| formula | symmetry | case | theory | volume [Å³/atom] | observed |
|---|---|---|---|---|---|
| Sb4Bi3Br3 | C2/m | at 1 GPa | PET-OMAD-S (machine-learned potential) | 30.5 | - |
| CdI2-type tin(IV) selenide | - | [1-100] axis strained uniaxially by -3% | PBE+D3(BJ) | 25.3 | unstrained SnSe2 (P-3m1): volume = 25.74 Å³/atom (diffraction) |
| rock-salt NbC | Fm-3m | - | r2SCAN meta-GGA | 11.3 | volume = 11.16 Å³/atom (diffraction) |
| Ti2CS | P63/mmc | - | GGA-PBEsol | 12.1 | volume = 12.49 Å³/atom (diffraction) |